DFT results

Nb6Si5 (#72), (141) face by r2SCAN => E_surf 2.2 J m⁻²
HgSe2 (#152), temperature: 300 by r2SCAN+rVV10 => r2SCAN BTE lattice thermal conductivity along c at 300 K 1.16 W m-1 K-1
SiC (#164) by HSE06 with spin-orbit coupling where it matters, averaged at 300 K, over all directions => avg. m_h* at the HSE06 level 1.03 mₑ [measured: SiC (6H, P63mc): hole mass 1 m_e]
Al4Au4Ba3 (#71), (103) face by r2SCAN => E_surf 0.7 J m⁻²
zinc-blende GaSb (F-43m), temperature: 300 by HSE06 => lattice thermal conductivity along the c axis at 300 K (BTE, HSE06) 39.16 W m-1 K-1 [measured: thermal conductivity 0.35 W/(cm K) (cubic, 298 K)]
Hf3YKCN4 (#166), (0001) face by r2SCAN (remark: may be polar) => E_surf 0.8 J m⁻²
BiGa2Sb2 (#156), nonmagnetic calculation by r2SCAN => calculated electronic band gap 0.0 eV
FeMnNS (#33) by r2SCAN => theoretical density 4.36 g/cc, signed distance to the hull of all other phases (positive above) 69 meV per atom, energy of cohesion 4.48 eV per atom
Mn2NH (#166) by r2SCAN => shear modulus 72 GPa, modulus of elasticity 167 GPa
Na2BiSbSe4 (Cm) by r2SCAN => K_0 30 GPa
NiAs-type MgSe by r2SCAN => K_0 66 GPa [measured: MgSe (Fm-3m): bulk modulus 62.8 GPa (powder, energy-dispersive X-ray diffraction under pressure)]
Zn6TlNaK2O8 (#4) by r2SCAN => aa component of the lattice thermal conductivity tensor at 300 K (BTE with r2SCAN force constants) 0.85 W m-1 K-1, r2SCAN lattice thermal conductivity κ_L in the b direction at 300 K from the phonon Boltzmann equation 1.01 W m-1 K-1, r2SCAN BTE lattice thermal conductivity along c at 300 K 1.37 W m-1 K-1, phonon mean-free-path at a normalised accumulated thermal conductivity of 0.5 at 300 K (Peierls–Boltzmann equation, r²SCAN) 5.6 nm, Tr(κ_L)/3 of the isotopically pure material at 300 K (BTE, r2SCAN functional) 1.07 W m-1 K-1, four-phonon contribution to the total scattering rate of heat-carrying phonons at 300 K (BTE, r2SCAN) 13.0 %
MgLiBr3 (#148) by r2SCAN+rVV10 => net magnetic moment μ 0.0 Bohr magnetons per atom
wurtsalt ZnZrN2 (P3m1), (10-11) surface by r2SCAN (remark: may be polar) => E_surf 1.6 J m⁻²
In3As2Te (#164) by r2SCAN+rVV10 => K_0 68 GPa
AlMnCaF7 (#10), (011) face by r2SCAN+U => E_surf 0.4 J m⁻²
AlHF2 (#15) by r2SCAN => ε_elec from r2SCAN 2.22
Mo2RbO4 (#1), temperature: 900, bands: hse06, carriers: electrons, doping: 19 by r2SCAN's bands fitted to HSE06's (with spin-orbit coupling) => E_g used (HSE06+SOC) 1.14 eV
GaFeBi2O6 (#1) by r2SCAN+U => largest e_33 over all crystal orientations 3.70 C/m2, piezoelectric charge coefficient d_33 along the direction of its maximum 55.2 pC/N, maximum shear-mode piezoelectric charge coefficient 118.5 pC/N, piezoelectric d coefficient for hydrostatic loading 19.2 pC/N, maximum effective transverse piezoelectric coefficient e31,f 3.75 C/m2
xenotime YPO4 (I41/amd) by HSE06 => calculated smallest direct band-gap energy E_g,dir 8.10 eV, calculated band gap including spin-orbit coupling 7.87 eV [measured: optical gap 8.55 eV (powder, 7 K, exciton peak in VUV luminescence excitation spectrum), band gap 8.1 eV]
Ba2Sc2O5 (P4/mmm), (001) surface by r2SCAN => E_surf 0.8 J m⁻²
TiPbRa2O6 (#225) by r2SCAN => net magnetic moment μ 0.0 Bohr magnetons per atom
Li2O (#141) by HSE06 => calculated electronic band gap 4.3 eV [measured: Li2O (Fm-3m): band gap 8.0 eV]
ScTa2S6 (C2/m) by a learned potential, on a structure that the potential relaxed and DFT didn't => mean atomic volume of the structure optimised with a machine-learned potential and not with DFT 20.27 Å^3/atom, E_f (MLIP energy and geometry, not DFT-relaxed) -1.370 eV per atom, energy relative to competing phases from a machine-learning potential, on a geometry optimized with the potential but not with DFT 45 meV per atom
Hf2CBr2 (#164) by r2SCAN+D4 => theoretical density 8.91 g/cc, signed distance to the hull of all other phases (positive above) -51 meV per atom, total density of states (TDOS) at E_F 0.18 per eV per atom
SnGa2ZnP4 (#121) by HSE06+D3 => heat of formation -0.4 eV per atom
CaVO(AsO4) (P21) by r2SCAN => theoretical density 4.15 g/cc, signed distance to the hull of all other phases (positive above) 111 meV per atom, energy of cohesion 5.34 eV per atom
palmierite-type Ba3P2O8 by r2SCAN => heat of formation -3.2 eV per atom [measured: formation enthalpy -998 kcal/mol (298 K)]
Ba3GeO (#176) by HSEsol, of the electrons alone, at long wavelengths => refractive index n 3.442, birefringence 0.502
NbSbO4 (Pna21) by HSE06 => calculated smallest direct band-gap energy E_g,dir 3.88 eV, calculated band gap including spin-orbit coupling 3.69 eV, theoretical density 5.62 g/cc, signed distance to the hull of all other phases (positive above) -15 meV per atom [measured: band gap 3.1 eV (powder, diffuse reflectance), density 5.68 g/cm³ (stibiocolumbite)]
Nb3CuO8 (#2) by r2SCAN => theoretical density 4.72 g/cc, signed distance to the hull of all other phases (positive above) 17 meV per atom, energy of cohesion 6.40 eV per atom
RhFe3YAs12 (#11) by r2SCAN => aa component of the lattice thermal conductivity tensor at 300 K (BTE with r2SCAN force constants) 1.74 W m-1 K-1, r2SCAN lattice thermal conductivity κ_L in the b direction at 300 K from the phonon Boltzmann equation 1.95 W m-1 K-1, r2SCAN BTE lattice thermal conductivity along c at 300 K 1.87 W m-1 K-1, phonon mean-free-path at a normalised accumulated thermal conductivity of 0.5 at 300 K (Peierls–Boltzmann equation, r²SCAN) 4.9 nm, Tr(κ_L)/3 of the isotopically pure material at 300 K (BTE, r2SCAN functional) 1.87 W m-1 K-1, four-phonon contribution to the total scattering rate of heat-carrying phonons at 300 K (BTE, r2SCAN) 10.9 %